Computed values

crystal, symmetry, case, method, remark, result, measured
SnS2, I-42d, -, MS2, -, direction-averaged hole mass mh (harmonic mean) 0.752 mₑ, -
W3Ta2, R-3m, -, optB88-vdW, doubtful: it includes the strain energy of another functional's geometry, heat of formation -0.11 eV per atom, -
GaAl2N3, I4/mmm, -0.75% (100) biaxial strain, GGA-PBEsol, -, lattice parameter c 12.26 angstrom; D_calc 5.343 g/cm³; mean distance to the closest neighbouring atom 2.017 angstrom; minimum distance from Ga to its nearest neighbors 2.050 angstrom; distance from gallium to the furthest atom in its first coordination sphere 2.075 angstrom; lattice strain Δd/d0 of the (100) planes 0.265 %, -
Ti2HfC2N, I4mm, -, r²SCAN, -, bulk modulus B 260 GPa, -
sphalerite (ZnS), -, -1.2% (001) biaxial strain, SevenNet-0 (machine-learned potential), -, mean atomic volume 20.0 A^3/atom, unstrained ZnS (F-43m): volume 20.51 Å³/atom (diffraction)
stishovite (SiO2), P42/mnm, "-3.6% uniaxial strain along [110], other dimensions held", AM05, -, calculated electronic band gap 5.63 eV, "unstrained SiO2 (P42/mnm): optical gap 8.75 eV (single crystal, 290 K, optical absorption threshold)"
TiWMoAl, F-43m, -, EAM (force field), -, VRH shear modulus G 55.73 GPa; Hill-averaged Young's modulus 149.9 GPa; C11 207.5 GPa; C12 137.2 GPa; C44 75.94 GPa; ν_VRH 0.344, -
GaBPSb, P3m1, -, AM05, -, calculated minimum direct band gap 0.856 eV, -
tetragonal perovskite PbTiO3, -, -1% (001) biaxial strain, GGA-PBEsol, doubtful, lattice parameter c 4.407 angstrom, "unstrained PbTiO3 (tetragonal, P4mm): a = 3.902, c = 4.147 Å"
L12 ScPt3, -, uniaxial [001] strain of +3%, GGA-PBEsol, -, ab-plane ρ × λ 9.945 10⁻¹⁶ Ω m²; ρ0λ along c 10.73 10⁻¹⁶ Ω m²; strain energy 9.190 meV atom⁻¹; uniaxial normal stress (compression negative) 6.293 GPa, -
Ga2PSb, P3m1, fixed Ga2PAs cell, GGA-PBEsol, -, N(E) within ~0.2 eV of EF 0.074 states/eV per atom, -
AlBPSb, P3m1, uniaxial [0001] strain of +1.6%, MACE-MPA-0 (machine-learned potential), -, mean atomic volume 20.4 A^3/atom, -